First-principles data

## Al$_{5}$FeRe$_{4}$ (space group P4/mmm)
r2SCAN results
volume per atom: 13.6 A^3/atom

## Pb$_{6}$Se$_{5}$Te (space group P$\bar{3}$m1)
vdW-DF-cx results
remark: doubtful
electron effective mass m*: 0.13 mₑ

## WCu$_{2}$O$_{5}$ (space group C2/m)
optB88-vdW results
remark: doubtful: it includes the strain energy of another functional's geometry
formation energy per atom: -1.49 eV/atom

## MnAg$_{3}$F$_{7}$ (space group Cm)
PBEsol+DMFT results
largest long-lived d-shell local moment in the paramagnetic state: 2.956 Bohr magnetons
instantaneous d-shell moment (maximum over sites): 3.068 Bohr magnetons

## Nb3Au (space group Pm-3n), -3.6% biaxial strain in the (001) plane
PBEsol+DMFT results
largest long-lived d-shell local moment in the paramagnetic state: 0.195 Bohr magnetons
instantaneous d-shell moment (maximum over sites): 1.752 Bohr magnetons
quasiparticle mass enhancement: 1.151

## Ba2IrO4 (space group I4/mmm), +1% biaxial strain in the (001) plane
HISS+SOC results
computed electronic band gap: 0.00 eV
lab value: Ba2IrO4 (I4/mmm): band gap = 0.11 eV (film, 295 K, optical absorption edge)

## NiZrGe (space group P4/nmm)
PBEsol results
near-Fermi-level density of states (DOS, window half-width ≈ 0.2 eV): 0.516 states/eV per atom

## Pb$_{2}$Au$_{5}$Ca (space group Immm)
revTPSS results
remark: doubtful: it includes the strain energy of another functional's geometry
formation energy per atom: -0.17 eV/atom

## Pb$_{2}$PtLaSi (space group I4mm), -2.4% strain applied along the [110] axis
HSE06 results
near-Fermi-level density of states (DOS, window half-width ≈ 0.2 eV): 0.266 states/eV per atom

## C$_{8}$H$_{9}$ClN$_{2}$O$_{3}$ (space group P$\bar{1}$)
HSE03+SOC results
computed E$_{g}$^dir: 4.102 eV

## Al$_{2}$GaInCu$_{4}$S$_{8}$ (space group Amm2)
TASK results
computed E$_{g}$^dir: 1.628 eV

## Ni$_{2}$PtGe$_{4}$ (space group R$\bar{3}$m)
PBEsol+DMFT results
largest long-lived d-shell local moment in the paramagnetic state: 0.023 Bohr magnetons
instantaneous d-shell moment (maximum over sites): 0.986 Bohr magnetons
quasiparticle mass enhancement: 1.088

## Pd$_{2}$CuSn$_{3}$ (space group R$\bar{3}$c)
r2SCAN results
formation energy per atom: -0.32 eV/atom

## VTiHfSe$_{6}$ (space group Cm)
HSE06+D3(BJ) results
maximum site-projected spin moment: 1.733 Bohr magnetons

## Ga$_{2}$CuIr$_{2}$FeTi$_{2}$ (space group P$\bar{4}$m2), -0.5% biaxial strain parallel to (001)
PBEsol results
cell parameter a: 4.279 Å
unit-cell edge length c: 5.901 Å
D$_{calc}$: 11.36 g/cm³
mean NN distance: 2.588 Å
shortest Ti–neighbor distance in the first coordination shell: 2.577 Å
d$_{max}$ from Ti to its first coordination shell: 3.026 Å

## Ga$_{2}$B$_{2}$N$_{3}$As (space group Imm2)
rev-vdW-DF2 results
formation energy per atom: -0.02 eV/atom